{"formula": "Pb3S4Sn", "sg": "Amm2", "xc": "r²SCAN", "lowest zone-center optical phonon frequency (negative if imaginary) [cm-1]": -63.64, "average high-frequency dielectric constant": 12.28, "isotropically averaged refractive index n(λ → ∞)": 3.505}
{"formula": "Hf6TeSe3", "sg": "Amm2", "case": "+1.5% biaxial strain in the (001) plane, other dimensions held", "xc": "LDA", "electronic density of states near the Fermi level (within about 0.2 eV) [states/eV per atom]": 0.387}
{"formula": "BeCN2", "sg": "I-4m2", "case": "+2% [001] uniaxial strain, lateral dimensions fixed", "xc": "GGA-PBEsol", "E_strain [meV per atom]": 5.161, "uniaxial stress σ (positive in tension) [GPa]": 9.019}
{"formula": "MnO4Pt", "sg": "P-1", "xc": "r2SCANh", "magnetic moment per atom [μ_B/atom]": 0.00}
{"formula": "alpha-B", "sg": "R-3m", "case": "at 10 GPa", "xc": "PET-OMAD-S (machine-learned potential)", "volume [Å^3/atom]": 6.8, "experiment": "B (R-3m) at ambient pressure: volume = 7.32 Å³/atom (diffraction)"}
{"formula": "Ba2H7Tc", "sg": "Cm", "case": "applied [001]–[010] shear of +2.25%", "xc": "r²SCAN", "computed band-gap energy [eV]": 1.80}
{"formula": "La2CuSi", "sg": "Fm-3m", "xc": "r²SCAN", "ΔE_f [eV/atom]": -0.40}
{"formula": "Mg2AgInSe4", "sg": "I-42m", "case": "+1.5% biaxial strain in the (100) plane, other dimensions held", "xc": "PET-OMat-S (machine-learned potential)", "lowest zone-center optical phonon frequency (negative if imaginary) [cm-1]": 45.06}
{"formula": "BiI6InRb2", "sg": "R-3", "xc": "r²SCAN", "remark": "doubtful", "average high-frequency dielectric constant": 5.661, "isotropically averaged refractive index n(λ → ∞)": 2.379}
{"formula": "Ga5Hf", "sg": "Cmmm", "case": "at the lattice parameters of HfAl5", "xc": "r²SCAN", "remark": "without LO-TO splitting", "top zone-centre optical mode [cm-1]": 206}
{"formula": "BaMg2Sb2", "sg": "C2/c", "xc": "TPSSh", "computed E_g (direct) [eV]": 1.774}
{"formula": "AsIn3S3", "sg": "Cm", "case": "[001] axis strained uniaxially by +4.5%", "xc": "HSE", "length of lattice vector a [Å]": 13.71, "cell length b [Å]": 4.043, "cell parameter along the c axis [Å]": 7.489, "ρ_calc [g/cm^3]": 4.182, "mean nearest-neighbour (NN) spacing [Å]": 2.478, "shortest center-to-vertex distance in the In coordination polyhedron [Å]": 2.398}
{"formula": "TiTaNbMo3", "sg": "Cmm2", "xc": "r²SCAN", "volume [Å^3/atom]": 16.4}
{"formula": "Be2Zn2STe3", "sg": "Pmm2", "xc": "GGA-PBEsol", "ε(0)": 10.3}
{"formula": "CaO2", "sg": "Pa-3", "xc": "DD-PBE0", "computed E_g (direct) [eV]": 7.427}
{"formula": "LiPd2Au9", "sg": "P-3m1", "xc": "TM", "ΔE_f [eV/atom]": -0.15}